crystal & space group & case & experiment & theory & remark & result \\
\hline
TaPtSe4 & P2/m, no. 10 & - & - & rev-vdW-DF2 & doubtful: it includes the strain energy of another functional's geometry & ΔEf -0.5 eV/atom \\
MnFe2 & P-3m1, no. 164 & - & - & LDA & without LO-TO splitting & highest phonon wavenumber at q = 0 (without LO–TO splitting) 303 cm^-1 \\
GeSi2O6 & C222, no. 21 & ε_biax = +2% in the (010) plane & - & GGA-PBE & - & computed band-gap energy 4.5 eV \\
Ca3SnTi2O9 & Cmmm & - & - & MACE-MPA-0 (machine-learned potential) & without LO-TO splitting & highest phonon wavenumber at q = 0 (without LO–TO splitting) 841 cm^-1 \\
fluorite-type LaH2 & Fm-3m, no. 225 & - & band gap 0 eV (metallic, no gap) & rev-vdW-DF2 & - & computed band-gap energy 0.0 eV \\
Al3NPAs & P3m1, no. 156 & - & - & PET-OMat-S (machine-learned potential) & - & atomic volume 18 A^3/atom \\
SnZn3Ti4O12 & Im-3, no. 204 & - & - & HSE & - & computed band-gap energy 2.3 eV \\
ordered PbS0.5Se0.5 & R-3m, no. 166 & uniaxial [0001] strain of +4.5% & unstrained PbS0.5Se0.5 (alloy, Fm-3m): band gap 0.33 eV (300 K) & GGA-PBEsol & doubtful: the gap is so narrow that the bands may be crossed or inverted & computed minimum direct energy gap 0.345 eV \\